Calculated properties

KInSe2 in I4/mcm, #140; r2SCAN meta-GGA; formation energy -1.11 eV per atom
SrCu2O4 in Pbcm; HSE06 hybrid DFT; formation energy -1.20 eV per atom
NaBaLaSiO5 in Ima2, #46; r2SCAN meta-GGA; formation energy -3.12 eV per atom
Ba5Bi2Te2 in R-3m; r2SCAN+rVV10; formation energy -1.51 eV per atom
Ag2Ga2SeS3 in C2, #5; r2SCAN+rVV10; formation energy -0.59 eV per atom
ZrAl4C4 in P-3m1, #164; HSE06 hybrid DFT; formation energy -0.35 eV per atom
Na2Y14IrO14I14Br5 in P-1, #2; r2SCAN meta-GGA; formation energy -2.65 eV per atom
HoAsO4 in I41/amd; r2SCAN+rVV10; formation energy -2.71 eV per atom
Sc2SiSb in Cmcm, #63; r2SCAN meta-GGA; formation energy -0.90 eV per atom
tin(IV) selenide (SnSe2) in Pnma, #62; r2SCAN+rVV10; formation energy -0.36 eV per atom [measured: SnSe2 (P-3m1): formation enthalpy = -120 kJ/mol (298 K, thermochemical tables)]
Y2Cr2C3 in C2/m; r2SCAN meta-GGA; formation energy -0.32 eV per atom
aluminum monotelluride (AlTe) in C2/m, #12; r2SCAN+rVV10; formation energy -0.43 eV per atom